First-principles data

- TaW2MoSe8 in No. 8, Se-site Te (TeSe) (site 8 of 8), 3.12% Te doping: r2SCAN+D3(BJ) unit-cell parameter a 26.65 Å, b 3.346 Å, c-axis length 5.798 Å, average nearest-neighbor distance at the 3-coordinate dopant site 2.739 Å, volumetric strain based on volume per atom 0.905 %
- Ir2In5 in No. 15: r²SCAN unit-cell parameter a 14.29 Å, b 5.272 Å, c-axis length 7.875 Å, theoretical density 11.01 g/cc, average nearest-neighbor distance 2.725 Å, conventional unit cell angle β 102.8 degrees
- TaSi2 in P3212, Co substituting for Si, 1 in 18: r²SCAN unit-cell parameter a 4.771 Å, c-axis length 6.587 Å, average nearest-neighbor distance at the 14-coordinate dopant site 2.817 Å, volumetric strain based on volume per atom 0.073 %
- Mg3Cd4S6Se in No. 8, Cd-site Ga (GaCd) (site 1 of 4), 1 of 8 replaced: r²SCAN unit-cell parameter a 13.61 Å, b 4.123 Å, c-axis length 12.32 Å, average nearest-neighbor distance at the 4-coordinate dopant site 2.481 Å, volumetric strain based on volume per atom -0.200 %
- Hf3ZrCN3 in No. 221, N-site As (AsN), 1 of 12 replaced: r²SCAN unit-cell parameter a 4.625 Å, average nearest-neighbor distance at the 6-coordinate dopant site 2.480 Å, volumetric strain based on volume per atom 4.266 %
- Ca4TiN4 in P-1: r²SCAN unit-cell parameter a 5.972 Å, b 6.008 Å, c-axis length 8.957 Å [experiment: a = 5.976, b = 6.013, c = 8.988 Å (crystal structure determination, on the paper's own axes)]
- LaVO4 (lanthanum orthovanadate) in No. 88, O-site Cl (Cl_O), 3.12% Cl doping: HSE unit-cell parameter a 5.230 Å, c-axis length 11.99 Å, average distance from the dopant site to its nearest neighbor 2.374 Å, volumetric strain based on volume per atom 2.140 %
- CoAsS in Pmn21: r²SCAN unit-cell parameter a 3.464 Å, b 4.583 Å, c-axis length 5.544 Å, theoretical density 6.261 g/cc, average nearest-neighbor distance 2.268 Å, average distance d_avg from As to the 4 nearest atoms 2.322 Å [experiment: CoAsS (Pca21): density 6.33 g/cm³]